First-principles data

| Crystal | Space group | Case | Functional | Remark | Result | experiment |
|---|---|---|---|---|---|---|
| monoclinic Te2O2SeS | Pm | +2% (001) biaxial strain | HSE06+D3 | - | E_onset (α = 10 μm⁻¹) 3.131 eV; 589 nm reflectivity 25.46 %; refractive index at a wavelength of 589 nm 3.037; extinction coefficient κ (λ = 589 nm) 0.001; refractive index at a wavelength of 193 nm 1.510; extinction coefficient κ (λ = 193 nm) 1.917 | - |
| cubic GaSe | Fm-3m | - | r2SCAN+D3(BJ) | - | formation energy per atom -0.41 eV atom⁻¹ | GaSe (P-6m2): formation enthalpy = -0.824 eV/atom (298 K) |
| tetragonal WMo4Al3 | I4/mcm | lattice fixed to that of WMo4Si3 | DFT-r2SCAN | - | density of states within about 0.4 eV of the Fermi energy 0.504 states/eV per atom | - |
| tetragonal Rb2AuBr7 | I4/mmm | - | PET-MAD-S 1.6 (machine-learned potential) | - | volume 36.6 Å³/atom | - |
| tetragonal Li2WS4 | I-42m | - | rev-vdW-DF2 | - | formation energy per atom -0.94 eV atom⁻¹ | - |
| trigonal Ni5CuIn9 | P31m | - | r2SCAN+rVV10 | - | volume 17.5 Å³/atom | - |
| TaZr2SiGe | Pmc21 | - | PET-MAD-S 1.6 (machine-learned potential) | - | K0 131 GPa | - |
| trigonal Ni6PtGe4 | P3m1 | +1.5% shear deformation between [11-20] and [0001] | DFT-PBEsol | - | density of states within about 0.4 eV of the Fermi energy 0.580 states/eV per atom; E(ε) − E(0) 0.221 meV/atom; shear stress σs 0.403 GPa | - |
| BAsH5Br | Cmc21 | - | r2SCAN+D3(BJ) | - | median optical excitation energy 8.837 eV | - |
| rhombohedral Sc2SiO | R-3m | - | SevenNet-l3i5 (machine-learned potential) | - | volume 15.4 Å³/atom | - |
| monoclinic La2Ti2O7 | C2/m | - | DFT-r2SCAN | - | unit-cell parameter a 7.475 Å; lattice parameter b 9.589 Å; c 5.164 Å; D_calc 4.441 g/cm^3; mean NN distance 1.926 Å; β (conventional cell) 101.2 deg | La2Ti2O7 (monoclinic layered perovskite, P21): density = 5.78 g/cm³ (theoretical density from unit cell) |
| orthorhombic TaNb2VN4 | Pmm2 | - | WC | - | formation energy per atom -1.56 eV atom⁻¹ | - |
| tetragonal Ce2AsCl2I | P4mm | +2% strain applied along the [001] axis | LAK | - | calculated bandgap energy 0.00 eV | - |
| spinel CoFe2O4 | - | - | DFT-r2SCAN | - | largest local magnetic moment (spin contribution) 4.132 Bohr magnetons | - |
| monoclinic Pd3Fe7 | C2/m | NSP calculation | DFT-PBEsol | - | calculated bandgap energy 0.00 eV | - |
| tetragonal Ni9AlSn2 | P4/mmm | lattice fixed to that of Pt9AlSn2 | DFT-r2SCAN | - | density of states within about 0.4 eV of the Fermi energy 0.858 states/eV per atom; spin polarization near EF -40.89 %; largest local magnetic moment (spin contribution) 0.686 Bohr magnetons | - |
| tetragonal Ca2MgAg4Al3 | P-4m2 | lattice fixed to that of Ca2MgAg4Ga3 | PET-MAD-S 1.6 (machine-learned potential) | - | G_VRH 15.38 GPa; E_VRH 42.69 GPa; stiffness matrix element C11 64.77 GPa; stiffness matrix element C12 59.98 GPa; stiffness matrix element C13 60.14 GPa; stiffness matrix element C33 87.93 GPa | - |
| monoclinic Au7In2Ga2 | C2/m | - | DFT-PBEsol | - | shortest center-to-vertex distance in the Au coordination polyhedron 2.559 Å; longest Au–neighbour distance in the first coordination sphere 2.944 Å | - |
| rocksalt TiO | - | - | DFT-r2SCAN | - | formation energy per atom -2.52 eV atom⁻¹ | formation enthalpy = -519.7 kJ/mol (cubic, 298 K) |
| tetragonal Sn2CdBi2 | I4/mmm | - | DFT-r2SCAN | - | volume 30.3 Å³/atom | - |
| tetragonal Co2WGe3 | P-4m2 | - | SCAN | - | calculated bandgap energy 0.00 eV | - |
| chalcopyrite CuAlSe2 | I-42d | - | DFT-PBEsol | - | volume 21.3 Å³/atom | volume = 21.54 Å³/atom (diffraction) |
| hexagonal ZrPo | P6_3/mmc | +0.5% strain applied along the [1-100] axis | DFT-PBEsol | without LO-TO splitting | ω_max(Γ) 175 cm-1 | - |
| tetragonal Sr2HfNbSe6 | P4/mmm | - | revTPSS | - | formation energy per atom -1.30 eV atom⁻¹ | - |